DFT results

Crystal  Space group  Case  Method  Remark  Volume [Å^3/atom]  experiment
FeCoPd₆  P4/mmm, no. 123  -2.25% biaxial strain in the (001) plane  rVV10  -  14.7  -
LuPt₂Al₂  P4/nmm, no. 129  -  MS-B86bl  -  17.7  -
TaP  I4₁md, no. 109  -2% uniaxial strain along [001]  DFT-LDA  -  15.0  -
Sr₂GaP₂O₈F₂  P2₁/c, no. 14  +1.5% biaxial strain in the (001) plane  r2SCAN meta-GGA  -  13.0  -
chalcopyrite AgAlTe₂  -  +1.5% biaxial strain in the (100) plane  r2SCAN meta-GGA  -  31.0  unstrained AgAlTe2 (I-42d): volume = 29.31 Å³/atom (diffraction)
MgHgSe2  P-4m2  -  PET-OMat-S (machine-learned potential)  -  28.8  -
Ca₂Zn₆SiGe  Amm2, no. 38  -  r2SCAN meta-GGA  -  18.3  -
RhSn₂  Cmce, no. 64  -  HSE06 hybrid DFT  -  20.2  RhSn2 (I4/mcm): volume = 19.37 Å³/atom (diffraction)
NCl  F-43m, no. 216  -  r2SCAN+rVV10  -  16.8  -
SrIr₃Ga₂  P6/mmm, no. 191  -  DFT (PBEsol)  -  17.5  -
Ir₃Ge  Pm-3m, no. 221  -  HSE06 hybrid DFT  -  14.1  -
RuRhNiIr  Cmm2, no. 35  -  HSE06 hybrid DFT  -  13.3  -
C₁₄H₁₈Br₂N₂Pd  P-1, no. 2  at 6 GPa  rVV10  -  8.2  C14H18Br2N2Pd (P-1) at ambient pressure: volume = 10.39 Å³/atom (100 K, diffraction)
EuAg  Pnma  -  PET-OMat-S (machine-learned potential)  -  29.5  volume = 29.95 Å³/atom (diffraction)
LiSnNO  Pmmn, no. 59  -  r2SCAN meta-GGA  -  10.6  -
MgTi₄Ag₂Zn  R-3m, no. 166  -  r2SCAN meta-GGA  -  17.3  -
C₄H₁₄F₂CoN₂O₆  P2₁/c, no. 14  -  r2SCAN meta-GGA  -  8.2  -
Cu2CdSnTe4  Aem2  -  BEEF-vdW  -  32.3  -
CuHg2GaS4  C2  -  r2SCAN meta-GGA  -  22.0  -
NbNO₂F₆  C2/m, no. 12  at 1.5 GPa  r2SCAN+D3(BJ)  doubtful  12.4  -
In₉GaPb₂  P4/mmm, no. 123  +1% biaxial strain in the (010) plane  DFT (PBEsol)  -  26.3  -
Bi₂TeO₆  Cmce, no. 64  -2% biaxial strain in the (100) plane  r2SCAN meta-GGA  -  13.1  -
NbGaF3  Pm-3m  -  vdW-DF3-opt1  -  14.9  -
WTe3  Cmcm  -  r2SCAN+rVV10  -  25.7  -
Mg₂PbCl₆  P-31m, no. 162  -  HSE06 hybrid DFT  -  25.4  -
Co₂Pt₂Ni₃  C2/m, no. 12  +1.6% uniaxial strain along [010]  HSE03  -  12.8  -
In₄AlN₄As  R3m, no. 160  -2.4% uniaxial strain along [0001]  DFT (PBEsol)  -  16.3  -
Ga₃Al₂As₄Sb  Cm, no. 8  -  GFN1-xTB (tight binding)  -  23.9  -
cubic Laves phase NbCo₂  -  -2.4% uniaxial strain along [111]  r2SCAN-L  -  12.4  unstrained NbCo2 (Fd-3m): volume = 12.95 Å³/atom (diffraction)
C₁₂H₁₂S₄  P2₁/c, no. 14  at 3 GPa  MACE-MPA-0+D3(BJ) (machine-learned potential)  -  9.3  C12H12S4 (P21/c) at ambient pressure: volume = 10.66 Å³/atom (296 K, diffraction)
SrReF₆  R-3m, no. 166  -  SevenNet-0 (machine-learned potential)  -  14.2  -
cubic SiP₂  -  -  r2SCAN meta-GGA  -  15.6  volume = 15.36 Å³/atom (diffraction)